Computed values

Crystal	Space group	Case	Method	Remark	Result	observed
magnesium telluride (MgTe)	Fm-3m, no. 225	-	DFT-PBEsol	-	highest zone-center phonon frequency of the computed cell 158.0 cm^-1	-
Sc3In2Ga	P4/mmm	-	TM	-	volume 20.6 A^3/atom	-
ordered ZnTe0.5Se0.5	Cm, no. 8	-	HSE12	-	volume 30.8 A^3/atom	-
Hf2Sn2O	P4/mmm	-	LAK	-	E_f -0.65 eV per atom	-
Ba2AuP	Fm-3m, no. 225	-1.5% biaxial strain in the (111) plane	DFT-r2SCAN	-	volume 30.1 A^3/atom	-
CaZrHf2O7	C2, no. 5	+2% biaxial strain in the (001) plane, other dimensions held	PET-MAD-S 1.6 (machine-learned potential)	-	energy relative to the unstrained structure 10.09 meV/atom; mean biaxial stress (tension positive) 5.071 GPa	-
In2GaAl3As6	P3m1, no. 156	-	DFT-r2SCAN	-	calculated density 4.658 g/cm3; average nearest-neighbor distance 2.486 Å; unit cell dimension a 4.100 Å; cell parameter along the c axis 20.32 Å; average distance from the As site to its 4 nearest neighbors 2.522 Å	-
γ-MoC	P-6m2	+1% biaxial strain in the (0001) plane	HSE03	-	volume 10.3 A^3/atom	-
PbCd2Se3	Imm2, no. 44	-	rev-vdW-DF2	-	E_f -0.46 eV per atom	-
ZrGeO4	Cmmm	-2.25% biaxial strain in the (010) plane	DFT-r2SCAN	-	volume 10.7 A^3/atom	unstrained ZrGeO4 (I41/a): volume 10.41 Å³/atom (diffraction)
TaW5Li4	Cmmm, no. 65	-	DFT-PBEsol	-	density of states N(E) averaged over approximately EF ± 0.4 eV 0.884 states/eV per atom; Voigt–Reuss–Hill shear modulus 35.57 GPa; Hill Young's modulus EH 91.97 GPa; highest zone-center phonon frequency of the computed cell 430.1 cm^-1; Poisson's ratio (Voigt–Reuss–Hill average) 0.293; aggregate compressional wave velocity VP 3.188 km/s	-
AlGaS2Te	Cc, no. 9	-	DFT-PBEsol	doubtful	hole effective mass mh* harmonically averaged over directions 1.717 m₀	-
Ti2GeN	P6_3/mmc, no. 194	-	r²SCAN+rVV10	-	E_f -1.36 eV per atom	-
ordered Ti2BiSb2.5As0.5	Amm2, no. 38	-1.2% biaxial strain in the (010) plane	DFT-r2SCAN	-	minimum optical phonon frequency ω_min at the Γ point (imaginary modes negative) 60.80 cm^-1	-
BeCdGe2As4	I-4	-	DFT-r2SCAN	-	volume 22.4 A^3/atom	-
MoP2	C2/m	-	DFT-HSE06	-	density of states N(E) averaged over approximately EF ± 0.2 eV 0.144 states/eV per atom	-
Ca2Ga3	Immm, no. 71	-	DFT-HSE06	-	E_f -0.42 eV per atom	-
MoW2H3	Cmcm, no. 63	-	r²SCAN+SOC	-	volume 8.8 A^3/atom	-
AgCuAl2	I-4m2, no. 119	on the lattice of AgCuZn2	DFT-PBEsol	-	density of states N(E) averaged over approximately EF ± 0.2 eV 0.348 states/eV per atom; average Fermi velocity 9.008 10⁵ m/s; direction-averaged Drude plasma frequency 7.814 eV; in-plane Drude plasma frequency 8.123 eV; Drude ħω_p (c-axis component) 7.155 eV; direction-averaged ρλ 8.261 10⁻¹⁶ Ω m²	-
ScTiCu4SiAl	P4/mmm	-	DFT-r2SCAN	-	calculated density 6.143 g/cm3; average nearest-neighbor distance 2.596 Å; unit cell dimension a 4.217 Å; cell parameter along the c axis 6.111 Å; average distance from the Si site to its 8 nearest neighbors 2.621 Å	-
Ca3ZnAg2	P4/mmm, no. 123	-	PET-MAD-S 1.6 (machine-learned potential)	-	Voigt–Reuss–Hill shear modulus 20.16 GPa; Hill Young's modulus EH 51.99 GPa; elastic constant C11 61.00 GPa; elastic constant C12 30.47 GPa; elastic constant C13 31.52 GPa; elastic constant C33 60.90 GPa	-
Ti3Cu4	I4/mmm, no. 139	-1% biaxial strain in the (001) plane	DFT-HSE06	-	density of states N(E) averaged over approximately EF ± 0.2 eV 0.304 states/eV per atom; DOS spin polarization near EF -3.42 %; highest spin magnetic moment among all atomic sites 0.573 μB; energy relative to the unstrained structure 1.807 meV/atom; mean biaxial stress (tension positive) -2.196 GPa	unstrained Ti3Cu4 (I4/mmm): ordered moment 0.17 μB (single crystal, for Ti, 5 K, single-crystal neutron diffraction)
Ba2AlAu	P3m1, no. 156	-	DFT-PBEsol	-	direction-averaged ρλ 21.78 10⁻¹⁶ Ω m²; basal-plane ρλ 18.29 10⁻¹⁶ Ω m²; product of resistivity and electron mean free path along the c direction 35.20 10⁻¹⁶ Ω m²; Poisson's ratio (Voigt–Reuss–Hill average) 0.413; aggregate compressional wave velocity VP 1.950 km/s; vt (polycrystal) 0.752 km/s	-
SbO	P-3m1, no. 164	-	DFT (LDA)	-	density of states N(E) averaged over approximately EF ± 0.4 eV 0.242 states/eV per atom	-